DFT results

yttrium hexacyanocobaltate (space group P63/mmc)
functional: r²SCAN shifted to the HSE06 gap
long-wavelength refractive index: 1.56
ε_∞: 2.43
n at 589 nm: 1.58
long-wavelength birefringence: 0.024
birefringence at 589 nm: 0.026
Abbe number: 38

C16H11BrCl2O2 (space group P-1)
functional: r²SCAN+rVV10 shifted to the HSE06 gap
long-wavelength refractive index: 1.87
ε_∞: 3.48
n at 589 nm: 1.96
long-wavelength birefringence: 0.384
birefringence at 589 nm: 0.499
Abbe number: 10

monoclinic yttrium(III) oxide
functional: r²SCAN shifted to the HSE06 gap
long-wavelength refractive index: 1.95
ε_∞: 3.79
n at 589 nm: 1.98
long-wavelength birefringence: 0.039
birefringence at 589 nm: 0.042
Abbe number: 46
experimental value: refractive index 1.97 (B, at 589 nm); Y2O3 (Ia-3): electronic permittivity 3.64

CuF5Ni (space group Immm)
functional: r²SCAN+U shifted to the HSE06 gap
long-wavelength refractive index: 1.95
ε_∞: 3.78
n at 589 nm: 2.21
long-wavelength birefringence: 0.272
birefringence at 589 nm: 0.523
threshold energy for direct absorption of 1 per micrometer: 2.75 eV

Ag3KO2 (space group Ibam)
functional: r²SCAN shifted to the HSE06 gap
long-wavelength refractive index: 2.26
ε_∞: 5.13
n at 589 nm: 2.42
long-wavelength birefringence: 0.088
birefringence at 589 nm: 0.125
threshold energy for direct absorption of 1 per micrometer: 2.64 eV

C18H24N10O12Zn (space group P-1)
functional: r²SCAN+rVV10 shifted to the HSE06 gap
long-wavelength refractive index: 1.76
ε_∞: 3.10
n at 589 nm: 1.81
long-wavelength birefringence: 0.459
birefringence at 589 nm: 0.536
Abbe number: 20

lead sulphate (space group Pnma)
functional: r²SCAN shifted to the HSE06 gap
long-wavelength refractive index: 1.82
ε_∞: 3.33
n at 589 nm: 1.85
long-wavelength birefringence: 0.007
birefringence at 589 nm: 0.007
Abbe number: 42
experimental value: refractive index 1.89 (anglesite, at 589 nm), size of the birefringence 0.017 (anglesite, at 589 nm, gamma minus alpha)

Br8Ca2PbSr (space group P2/m)
functional: r²SCAN shifted to the HSE06 gap with spin–orbit coupling
long-wavelength refractive index: 1.88
ε_∞: 3.55
n at 589 nm: 1.95
long-wavelength birefringence: 0.026
birefringence at 589 nm: 0.027
Abbe number: 19

disodium oxalate (space group P21/c)
functional: r²SCAN shifted to the HSE06 gap
long-wavelength refractive index: 1.55
ε_∞: 2.40
n at 589 nm: 1.57
long-wavelength birefringence: 0.246
birefringence at 589 nm: 0.262
Abbe number: 50
experimental value: refractive index 1.415 (at 589 nm, least principal value)

C16H8N2 (space group P-1)
functional: r²SCAN+rVV10 shifted to the HSE06 gap
long-wavelength refractive index: 2.10
ε_∞: 4.39
n at 589 nm: 2.91
long-wavelength birefringence: 0.783
birefringence at 589 nm: 2.340
threshold energy for direct absorption of 1 per micrometer: 2.08 eV

BiCrI6Rb (space group C2)
functional: r²SCAN+U+rVV10 shifted to the HSE06 gap
long-wavelength refractive index: 2.09
ε_∞: 4.35
n at 589 nm: 2.19
long-wavelength birefringence: 0.077
birefringence at 589 nm: 0.100
threshold energy for direct absorption of 1 per micrometer: 2.57 eV

O16P4Sb3V (space group Pm)
functional: r²SCAN+U shifted to the HSE06 gap
long-wavelength refractive index: 1.87
ε_∞: 3.50
n at 589 nm: 1.92
long-wavelength birefringence: 0.089
birefringence at 589 nm: 0.105
threshold energy for direct absorption of 1 per micrometer: 3.83 eV